r2SCAN+rVV10 predicts that OSeZr (R-3m, No. 166) has a K0 of 52 GPa.

DFT-r2SCAN predicts that a neutral Si vacancy in BeSi2C3 (P63/mmc) (remark: unsure) has a net moment change per monovacancy (ΔM_vac) of 0.00 μB.

DFT-r2SCAN gives Na2Si3O7 (C2/c) a magnetization M of 0.00 μ_B/atom.

r2SCAN+rVV10 gives Ag3In2ScTe6 (I-42d, No. 122) a mean atomic volume of 33.5 Å^3/atom.

DFT-HSE06 gives Cu3Po4Ta (P-43m, No. 215) a theoretical direct band gap of 1.98 eV and a theoretical band gap including spin-orbit coupling of 1.02 eV.

DFT-HSE06 predicts that zircon-type LuO4V has a theoretical direct band gap of 4.48 eV and a theoretical band gap including spin-orbit coupling of 4.48 eV. When LuO4V (I41/amd) is measured, the band gap is 3.79 eV (normal-incidence reflectance maximum) and the band gap is 3.8 eV (single crystal).

DFT-r2SCAN predicts that Fe3Pt(321) (Pm-3n, No. 223) has a surface formation energy of 2.28 J m-2.

DFT-r2SCAN predicts that NaSbSe2 (Fd-3m, No. 227) has a magnetization M of 0.00 μ_B/atom.

DFT-HSE06 predicts that CaLi2OS (P63/mmc, No. 194) has a theoretical VBM–CBM gap of 4.93 eV.

DFT-r2SCAN gives BaCaO6Th2 (P-3m1, No. 164) a theoretical VBM–CBM gap of 2.95 eV.

DFT-r2SCAN predicts that R-Nb2O5(100) (C2/m, No. 12) has a surface formation energy of 0.82 J m-2.

DFT-PBEsol predicts that BiCsO6RaTe (P42/mmc, No. 131) has a theoretical direct band gap of 1.67 eV.

r2SCAN+rVV10 predicts that Ta14W2Bi (I4/mmm) (no spin) has a heat of formation of 0.06 eV/atom.

r2SCAN+rVV10 gives Be2HgTe3 (Imm2, No. 44) an elastic shear modulus of 30 GPa and a modulus of elasticity in tension of 75 GPa.

DFT-r2SCAN gives a neutral Dy monovacancy in Dy2GaRu2Si3 (P21/m, No. 11) (remark: 4f moments left out) a net moment change per monovacancy (ΔM_vac) of 0.00 μB.

DFT-r2SCAN predicts that Ga2N4W (Fd-3m, No. 227) has a magnetization M of 0.00 μ_B/atom.